When IrSbAs(100) in P21/c (11.6 Å thick film) is calculated with HSEsol, the calculated minimum direct energy gap is 0.497 eV. When a neutral B vacancy defect in dolomite-type CaB2SnO6 (periodic cell with 40 atoms) is calculated with MS0, the total magnetic moment per cell is 2.999 μ_B and the maximum local spin moment is 0.752 μ_B. We ran r²SCAN on YPt2In(010) in P21/m (4.4 Å thick film) and found that its WF is 3.78 eV. We ran SevenNet-l3i5 (machine-learned potential) on ScSb in P63/mmc and found that its ΔE_f is -0.96 eV atom⁻¹. In the lab, ScSb (Fm-3m) shows a formation enthalpy of -224 kJ/mol, or -1.161 eV/atom (298 K, direct synthesis calorimetry). When a 2D form of LiSO3F in C2/m (2-layer stack) is calculated with rVV10, the EA is 2.54 eV. We ran PBEsol on a neutral Ag self-interstitial in Ag7Al in P-1 (periodic cell with 24 atoms) and found that its electronic DOS in a window of about ±0.4 eV centered on the Fermi energy is 0.259 states/eV per atom. When Ce2Si7 in Cmmm is calculated with SCAN, the electronic DOS in a window of about ±0.4 eV centered on the Fermi energy is 0.882 states/eV per atom. When the (110) surface of Fr2NaAsBr6 in Fm-3m (15.6 Å film) is calculated with HSE06, the EA is 3.24 eV.